Task: estimate the DFT (PBEsol) result for 10H-ZnS (space group P6₃mc, #186) (+1.5% uniaxial strain along [11-20]).
Answer: strain-induced change in total energy 1.118 meV/atom and uniaxial stress (tension positive) 1.433 GPa

Q: What does DFT-LDA give for Bi3SbS3Te3 (space group R3m) (+1% uniaxial strain along [1-100])?
A: The strain-induced change in total energy is 0.534 meV/atom and the uniaxial stress (tension positive) is 0.610 GPa.

Q: What does DFT (PBEsol) give for A-type La₂O₃ (+1.5% biaxial strain in the (10-10) plane) (remark: doubtful)?
A: The conduction-band effective mass is 1.33 m₀.

Q: What does DFT-LDA give for CaTaNb2O6 (space group Amm2)?
A: The electronic DOS in a window of about ±0.2 eV centered on the Fermi energy is 0.298 states/eV per atom.

Q: What does DFT (PBEsol) give for Nb2CrFe (space group P4/mmm)?
A: The E_form is -0.05 eV atom⁻¹.

Task: estimate the DFT (PBEsol) result for PbTi₂GeO₆ (space group P4mm, #99).
Answer: E_form -2.36 eV atom⁻¹

Task: estimate the DFT (PBE) result for full-Heusler TiCo₂Sn (at 1.5 GPa).
Answer: theoretical energy band gap 0.00 eV

Task: estimate the HSE06 hybrid DFT result for rock-salt CsI (+3% biaxial strain in the (001) plane).
Answer: theoretical energy band gap 4.86 eV
In the lab, unstrained CsI (phase not stated) shows a band gap of 6.2 eV (Tl-activated, approximate).

Task: estimate the r2SCAN meta-GGA result for Na₂SeO (space group P6̄m2, #187).
Answer: theoretical energy band gap 0.66 eV

Task: estimate the PW91 result for Pb₃C₂Ge (space group Imm2, #44).
Answer: electronic DOS in a window of about ±0.2 eV centered on the Fermi energy 0.160 states/eV per atom

Q: What does DFT (PBEsol) give for CaCd2P2 (space group P-3m1) (-0.8% uniaxial strain along [11-20])?
A: The atomic volume is 21.6 Å^3/atom.
In experiments on unstrained CaCd2P2 (P-3m1), the volume is 22.28 Å³/atom (diffraction).

Task: estimate the DFT (PBE) result for chalcopyrite CuGaSe2 (space group I-42d) (at 4 GPa).
Answer: relative volume change -5.645 %

Q: What does DFT (PBEsol) give for Ag3Co3Sn2 (space group R3m) (no spin) (remark: doubtful: it includes the strain energy of another functional's geometry)?
A: The E − E(FM start) is 29.72 meV per Co atom.

Q: What does DFT (PBE) give for Mn2Fe3Pt4Ni3 (space group Amm2) (+1.5% uniaxial strain along [001])?
A: The maximum first-shell Pt–neighbour separation r_max is 2.746 Å and the strain averaged over the two transverse directions is -0.478 %.

Task: estimate the rev-vdW-DF2 result for Ge4SSe3 (space group Pm) (+2% biaxial strain in the (001) plane).
Answer: conduction-band effective mass 0.25 m₀

Q: What does DFT (PBEsol) give for PtNi3 (space group P2/m) (at 12 GPa)?
A: The electronic DOS in a window of about ±0.2 eV centered on the Fermi energy is 1.432 states/eV per atom, the Fermi-surface average of v_F is 2.695 10⁵ m/s, the electron spin polarization in an energy window around E_F is -47.56 % and the largest local magnetic moment (spin contribution) is 0.667 μB.

Q: What does DFT (PBE) give for La3AlGe (space group Pm-3m)?
A: The electronic DOS in a window of about ±0.2 eV centered on the Fermi energy is 1.108 states/eV per atom, the Hill shear modulus is 20.00 GPa, the Hill Young's modulus E_H is 51.16 GPa, the elastic constant C11 is 96.73 GPa, the elastic constant C12 is 9.50 GPa and the elastic constant C44 is 11.14 GPa.

Q: What does PET-OMAD-S (machine-learned potential) give for Te2Se7 (space group P1)?
A: The Hill shear modulus is 22.35 GPa, the Hill Young's modulus E_H is 53.67 GPa, the VRH Poisson's ratio is 0.201, the longitudinal sound speed in the polycrystalline material is 3.198 km s⁻¹, the v_t (polycrystal) is 1.957 km s⁻¹ and the Debye temperature from elastic wave velocities is 218.4 K.

Task: estimate the DFT (PBE) result for Co2RuO4 (space group Imma).
Answer: atomic volume 10.2 Å^3/atom

Task: estimate the DFT-LDA result for BePbN2 (space group P-6m2) (remark: doubtful).
Answer: electronic DOS in a window of about ±0.2 eV centered on the Fermi energy 0.275 states/eV per atom

Task: estimate the PET-OMat-S (machine-learned potential) result for Cu₂SnP₂Cl₂ (space group Fmm2, #42) (remark: without LO-TO splitting).
Answer: maximum zone-center phonon frequency (no LO-TO splitting) 433 cm-1

Q: What does DFT (PBEsol) give for InMnF₃ (space group R3m, #160)?
A: The Hill shear modulus is 18.84 GPa, the Hill Young's modulus E_H is 51.42 GPa, the elastic constant C11 is 92.38 GPa, the elastic constant C12 is 55.77 GPa, the elastic constant C13 is 51.65 GPa and the elastic constant C33 is 73.90 GPa.

Q: What does DFT (PBEsol) give for CoNi₃GeSi (space group P3m1, #156)?
A: The atomic volume is 10.9 Å^3/atom.

Q: What does DFT (PBEsol) give for Sb₂GaAs₃ (space group P3m1, #156)?
A: The density is 5.149 g/cm^3, the mean NN distance is 2.582 Å, the lattice constant a is 3.936 Å, the cell parameter along the c axis is 12.93 Å and the mean bond length between the Sb site and its 4 nearest neighbours is 2.861 Å.

Task: estimate the r2SCAN meta-GGA result for SnGeSi₂O₈ (space group Pm, #6) (-2.25% biaxial strain in the (100) plane).
Answer: maximum first-shell Sn–neighbour separation r_max 2.063 Å and out-of-plane strain ε_⊥ for the (100) orientation 2.390 %

Q: What does DFT-LDA give for K₂Se₃ (space group Pnma, #62)?
A: The theoretical energy band gap is 0.70 eV.

Task: estimate the DFT (PBE) result for HgZn₅S₃Se₃ (space group P3m1, #156).
Answer: conduction-band effective mass 0.10 m₀

Q: What does HSE06@PBE give for orthorhombic SrZrO₃ (space group Pnma, #62)?
A: The theoretical minimum direct band gap is 5.761 eV.

Task: estimate the SevenNet-0+D3(BJ) (machine-learned potential) result for BiScO₃ (space group Pmm2, #25).
Answer: atomic volume 14.5 Å^3/atom
Measurements on BiScO3 (C2) find a volume of 13.73 Å³/atom (diffraction).

Task: estimate the HSEsol result for cubic SrHfO3 (space group Pm-3m).
Answer: theoretical minimum direct band gap 5.581 eV
When SrHfO3 (Pnma) is measured, the band gap is 6.1 eV (film, spectroscopic ellipsometry).

Q: What does PBE+D3(BJ) give for ReSSe (space group P6̄m2, #187)?
A: The E_form is -0.25 eV atom⁻¹.

Task: estimate the HSE06 hybrid DFT result for a 2D sheet of GeSe.
Answer: theoretical energy band gap 1.25 eV